First-principles data

Cr2AlC MAX phase (P63/mmc) was studied in a learned potential, quasi-harmonic to first order, on a structure that the potential relaxed and DFT didn't, where its mean linear thermal expansivity at 300 K calculated with a machine-learned force field (MLFF) equals 8.0 ppm/K, its mean linear thermal expansion coefficient from 300 to 1000 K predicted by a machine-learning potential equals 9.4 ppm/K, its mean Grüneisen constant at 300 K using a machine-learned force field equals 1.45, its thermal pressure coefficient αK_T at 300 K (MLIP) equals 4.11 MPa/K, its MLIP-predicted coefficient of thermal expansion αa at 300 K equals 8.6 ppm/K and its coefficient of thermal expansion in the b direction at 300 K calculated with a machine learning interatomic potential equals 8.6 ppm/K. When it is measured, the linear thermal expansion coefficient is 13.3 10⁻⁶/K (211 MAX phase, polycrystal, dilatometry) and the linear thermal expansion coefficient is 12.8 10⁻⁶/K (powder, in the basal plane, 298 to 1073 K, high-temperature X-ray diffraction).
rhombohedral AgMgAlO3 (R3m) was studied in r2SCAN, where its calculated smallest direct band-gap energy Eg,dir equals 2.52 eV.
monoclinic Cr2SeS2 (C2/m) was studied in r²SCAN+rVV10, where its net magnetization equals 0.0 Bohr magnetons per atom.
Within linear response in PBEsol, ThAg2 (P6/mmm) is found to have an electron-phonon coupling constant λ of 0.28.
Within r2SCAN, InTiTaO6 (P21/c) is found to have a ΔHf of -2.9 eV atom⁻¹.
tetragonal K3Nb(O2)4 (potassium tetraperoxoniobate(V)) (I-42m) was studied in DD-r²SCANH with spin-orbit coupling, where its calculated energy gap equals 7.0 eV.
Zr5Ge3B (P63/mcm) was studied in PBEsol, at 300 K with vibrations, where its mean atomic volume at T = 300 K from the PBEsol functional with lattice vibrations equals 17.65 Å^3/atom.
Within r2SCAN, tetragonal LiIrGa2 (P4/mmm) is found to have a ΔHf of -0.4 eV atom⁻¹.
Within r2SCAN, CsPd2Sb2 (C2/m) is found to have a calculated energy gap of 0.0 eV.
orthorhombic NdSi3N5 (Imm2) was studied in the learned potential PET-OMat, at its own relaxed structure and not DFT's, where its V0 (MLIP-relaxed structure) equals 13.54 Å^3/atom, its MLIP formation energy (MLIP-relaxed structures) equals -0.691 eV atom⁻¹ and its energy relative to competing phases from a machine-learning potential at its own optimized geometries equals 553 meV/atom.
Bi4O7 (P-1) (gap: HSE06, wavelength: 589, thickness: 500) was studied in r²SCAN+rVV10, where its calculated Kane energy parameter of the lowest vertical band-to-band transition equals 0.03 eV.
Within r2SCAN, monoclinic NaAlVO4F (C2/c) is found to have a net magnetization of 0.0 Bohr magnetons per atom.
Within HSE06, hexagonal BaSnGe3O9 (P-6c2) is found to have a calculated energy gap of 4.9 eV.
Within r²SCAN, for the best-conducting or the mean polarisation, tetragonal Li21Nb3Rh2Te4 (P4/nmm) (wavelength: 633, thickness: 10) (remark: above a zero of ε1 at 2.41 eV that is too damped to count) is found to have a lowest plasmon energy for the electric field along the most conductive direction or averaged over directions of 11.36 eV.
trigonal Ba4Mo8N17 (P312) was studied in PBEsol, where its ΔHf equals -0.6 eV atom⁻¹.
hexagonal SrPb4(PO4)3(OH) (P63) was studied in r2SCAN, where its atomic volume equals 14 Å^3/atom.
InSn (Pmmm) was studied in r2SCAN, where its calculated energy gap equals 0.0 eV. In experiments on InSn (phase not stated), the band gap is 0 eV (a metal, no gap).
orthorhombic Mn2BiSb (Pmmn) was studied in PBEsol, where its average phonon-limited current spin polarization equals 47 %, its maximum current spin polarization in any direction (electron–phonon scattering only) equals 85 %, its abs(mean current spin polarization), e–ph scattering only equals 47 % and its ρel-ph (T = 300 K, lowest-resistivity direction) equals 14.80 μΩ-cm.
GaSbO4 (Cmmm) was studied in HSE06, where its calculated energy gap equals 3.0 eV.
Within r2SCAN, tetragonal Ti3In4 (I4/mmm) is found to have a max. atomic moment of 0.76 μ_B, a μ0M of 0.00 T, a Fermi-level spin polarization magnitude of 0.0 % and an energy by which FM order is favored over the best competing order of -4 meV per magnetic atom.
Within r²SCAN+rVV10, orthorhombic KSnCl3 (potassium tin trichloride) (Pnma) is found to have an atomic volume of 28 Å^3/atom.
orthorhombic Ga8P6Se2S (C2221) was studied in r2SCAN, where its effective mass of electrons equals 0.23 m_0.
trigonal Na2PbF6 (sodium hexafluoroplumbate(IV)) (P-31m) was studied in r²SCAN, of the electrons alone, at long wavelengths, where its index of refraction (n) equals 1.462 and its Δn equals 0.003.
orthorhombic Ta2NbMoAs4 (Pmm2) was studied in rev-vdW-DF2, where its ρ equals 10.33 g/cm3, its energy above the lowest-energy combination of other phases equals 23 meV/atom and its DOS at the Fermi level equals 0.38 per eV per atom.
PbZn4Te5 (P3m1) was studied in r2SCAN, where its atomic volume equals 30 Å^3/atom.
orthorhombic Pa2Os3Al9 (Cmcm) was studied in r2SCAN, where its ρ equals 9.13 g/cm3, its energy above the lowest-energy combination of other phases equals 5 meV/atom, its cohesive energy of the solid equals 5.51 eV atom⁻¹ and its DOS at the Fermi level equals 0.42 per eV per atom.
rhombohedral CsTl7 (R-3m) was studied in r2SCAN, where its rms group velocity of electrons at the Fermi energy equals 5.85 10⁵ m/s and its plasma frequency anisotropy ωp,mid/ωp,min equals 4.3.
α-PbSnF4 (P4/nmm) was studied in r²SCAN+rVV10, where its energy above the lowest-energy combination of other phases equals -6 meV/atom.
monoclinic ZrBrClF (P21/m) was studied in rev-vdW-DF2, where its ΔHf equals -2.2 eV atom⁻¹.
Within r²SCAN+rVV10, CeCl2F6 (C2) is found to have a principal EFG component Vzz at Cl of 78.17 10²¹ V/m², a field-gradient asymmetry (Vxx − Vyy)/Vzz at the Cl nucleus of 0.01, a ν_NQR(³⁵Cl) of 77.21 MHz and a CQ(³⁵Cl) of 154.42 MHz.
Within r2SCAN, monoclinic PbGe2S3 (P21/c) is found to have a clamped-ion dielectric permittivity ε(∞) of 10.21.
Within G₀W₀@r²SCAN (with r²SCAN's spin-orbit coupling added), delta-cadmium(II) iodate is found to have a calculated G0W0+SOC direct band gap of 5.42 eV and a calculated direct QP gap minus fundamental QP gap (G_0W_0, SOC included) of 0.13 eV.